Simulation summary

We ran r2SCAN+rVV10 on ω-Nb (P6/mmm) (uniaxial strain ε = -1.5% along [1-100]) and found that its volume is 18.4 Å³ per atom. In experiments on unstrained Nb (Im-3m), the volume is 18.56 Å³/atom (diffraction). When O3 Pb1 Zr1 (R-3c) is calculated with r²SCAN, the volume is 14.2 Å³ per atom. As measured, O3 Pb1 Zr1 (Pbam) has a volume of 14.27 Å³/atom (100 K, diffraction). When antiperovskite ZnCo3N is calculated with r²SCAN, the volume is 10.3 Å³ per atom. We ran PET-MAD-S 1.6 (machine-learned potential) on In2 S1 Y2 (R-3m) and found that its volume is 26.3 Å³ per atom. When Au1 Cu1 In1 Pt1 (F222) is calculated with PET-MAD-S 1.6 (machine-learned potential), the volume is 16.1 Å³ per atom. We ran r²SCAN on In1 N1 Ti1 Y2 (P4/mmm) and found that its volume is 20.1 Å³ per atom. When Mo6 Ni1 Ru1 (Pm-3) is calculated with r²SCAN, the volume is 14.8 Å³ per atom. When B4 In1 N1 P4 (R3m) is calculated with GFN1-xTB (tight binding), the volume is 12.9 Å³ per atom. When Al7 Ga1 N8 (Cmmm) (+1% (001) biaxial strain) is calculated with PET-OMat-S (machine-learned potential), the volume is 8.7 Å³ per atom. We ran LDA on Ag3 K2 Na1 Sb2 (R-3m) and found that its volume is 27.0 Å³ per atom. When ZnIn3AsS4 (P1) is calculated with HSE, the volume is 26.1 Å³ per atom. We ran SevenNet-l3i5 (machine-learned potential) on F1 H4 Li5 (R-3m) and found that its volume is 8.2 Å³ per atom. We ran PBEsol+SOC on Mg5PdAl (P4/mmm) and found that its volume is 20.2 Å³ per atom. We ran MS-B86bl on KAuI2 (C2/m) and found that its volume is 62.6 Å³ per atom. When YCu2GeSi (I4mm) is calculated with AM05, the volume is 15.7 Å³ per atom. When S2 Se4 Zr3 (P-3m1) is calculated with LDA, the volume is 22.8 Å³ per atom. We ran r²SCAN on Ga5 In1 P3 Sb3 (P3m1) (-3% (11-20) biaxial strain) and found that its volume is 24.4 Å³ per atom. When C4 Ge1 Si3 (P-43m) is calculated with GFN1-xTB (tight binding), the volume is 11.5 Å³ per atom. When Ca1 In4 Mg1 O8 (Pm) is calculated with GGA-PBEsol, the volume is 13.8 Å³ per atom. We ran HSE on MnCo3Ga4 (P4/mmm) (remark: doubtful) and found that its volume is 13.1 Å³ per atom. We ran vdW-DF3-opt1 on Sc2FeCuCo4C2 (I4/mmm) and found that its volume is 10.9 Å³ per atom. When Cs2 S1 Se4 Te1 V2 (P1) is calculated with rev-vdW-DF2, the volume is 31.4 Å³ per atom. When As2 Cs1 Sb2 Sr1 (Pm) is calculated with MACE-MPA-0 (machine-learned potential), the volume is 34.0 Å³ per atom. When Au1 Ba2 (Cmce) is calculated with PET-MAD-S 1.6 (machine-learned potential), the volume is 47.7 Å³ per atom. We ran HSE on Nb3 Pd2 (I4/mmm) (+1.5% (001) biaxial strain) and found that its volume is 16.7 Å³ per atom. We ran GGA-PBEsol on Al2 Si1 Te1 (I-42d) and found that its volume is 26.2 Å³ per atom. When Ba2MgO3 (Immm) is calculated with WC, the volume is 17.1 Å³ per atom. When C2 Si1 Ti1 (P-4m2) is calculated with LDA, the volume is 11.4 Å³ per atom. When Ge1 O4 Zn2 (I-42m) is calculated with AM05+U, the volume is 12.5 Å³ per atom. In experiments on Ge1 O4 Zn2 (R-3), the volume is 13.41 Å³/atom (diffraction). We ran mBEEF on Ti3C (R-3c) and found that its volume is 14.2 Å³ per atom. When K1 Mg4 P3 (P4/mmm) is calculated with GGA-PBEsol, the volume is 23.3 Å³ per atom. When Ge1 Si1 (Pmma) (+1.5% (010) biaxial strain) is calculated with Tersoff (force field), the volume is 21.7 Å³ per atom.